Mn2BrCl3 (P21) by r²SCAN+U+rVV10 => V/N 23.1 Å³ per atom
Zr2B2P (P-6m2) by r²SCAN => crystallographic density Dx 5.80 g/cm3, energy above the lowest-energy combination of other phases 177 meV/atom, atomization energy per atom 6.51 eV/atom, DOS(EF) 0.34 per eV per atom
AgRa2O3 (Immm) by r²SCAN => O2 release energy 2.60 eV per molecule, first-step weight loss due to O2 release 2.6 %
MnTaAs2F (Ima2) by r²SCAN+rVV10 => formation energy per atom -0.98 eV/atom
NiKCl3 (P6_3/mmc) by r²SCAN+U => largest atomic magnetic moment 1.67 μB, magnetization 0.00 T, magnetic energy difference ΔE = E_other − EFM (lowest-energy other order) -7 meV per magnetic atom
CdCa2P2 (Cmc2_1) by HSE => calculated Eg (direct) 2.04 eV, crystallographic density Dx 3.54 g/cm3, energy above the lowest-energy combination of other phases -46 meV/atom; vs lab value: optical gap = 1.98 eV (at an unstated temperature, by optical measurements)
Zr5CsAs3 (Cmcm) by r²SCAN => magnetic moment 0.02 μB per atom
CaWO4 (I-42m) by HSE => V/N 14.6 Å³ per atom; vs lab value: CaWO4 (I41/a): volume = 13.03 Å³/atom (diffraction)
MnPbO3 (Pnnm) by r²SCAN => formation energy per atom -1.66 eV/atom
WMnPb2O6 (R3m) by r²SCAN+U => largest atomic magnetic moment 4.12 μB, magnetization 0.00 T, magnetic energy difference ΔE = E_other − EFM (lowest-energy other order) -7 meV per magnetic atom
ScOF (I-4m2) by HSE => calculated Eg (direct) 6.02 eV, crystallographic density Dx 3.17 g/cm3
WMn (Pm-3m) by GGA-PBE => incompressibility 272 GPa
V3Mn6AlSi2 (Immm) by r²SCAN => magnetic moment 1.15 μB per atom
Rh3Tl4Bi2 (I4/mcm) by r²SCAN => incompressibility 83 GPa
BeTiSc2C4 (Immm) by r²SCAN => incompressibility 189 GPa
PdFe6LiN2 (Cm) by r²SCAN => crystallographic density Dx 7.13 g/cm3, atomization energy per atom 4.49 eV/atom, DOS(EF) 0.445 per eV per atom
ReWB2 (I4_1md) by r²SCAN => V/N 10.2 Å³ per atom
Ir2Co3Mn3Zr2 (I-4) by r²SCAN => magnetic moment 1.46 μB per atom
LiCu3HfSe4 (P-43m) by HSE => calculated bandgap energy 2.67 eV
TlInCl2 (P21/m) by a fit to the RPA's screening (on r²SCAN's bands) => inverse screening length 1.18 Å⁻¹
AuBa2N (P6_3/mmc) by r²SCAN => formation energy per atom -0.68 eV/atom
Mg2RhPb (F-43m) by r²SCAN => V/N 18.6 Å³ per atom
MoCr3S6 (R-3) by r²SCAN => magnetic moment 0.00 μB per atom
BiAgI4 (P2/m) by r²SCAN+rVV10 => V/N 37.5 Å³ per atom